Simulation summary

MoTa2NbC4 (Pmmm)
functional: SG4
mean atomic volume: 10.7 Å^3/atom

zinc-blende magnesium sulfide
functional: r2SCAN+rVV10
mean atomic volume: 22.5 Å^3/atom
experimental value: MgS (Fm-3m): volume = 17.61 Å³/atom (diffraction)

Pd3W (I4/mmm, no. 139), under uniaxial strain of +1% in the [110] direction
functional: HISS
mean atomic volume: 14.6 Å^3/atom

NbTaW2 (Imm2, no. 44)
functional: MS2
mean atomic volume: 16.5 Å^3/atom